Simulation summary

Crystal & Space group & Functional & Result & measured \\
\hline
L12 FePt3 & Pm-3m & DFT-HSE06 & unit-cell parameter a 3.892 Å & a = 3.866 Å (X-ray powder diffraction) \\
orthorhombic RbCuZrS₃ & #63 & rev-vdW-DF2 & calculated Eg^dir 0.61 eV & band gap = 1.44 eV (diffuse reflectance) \\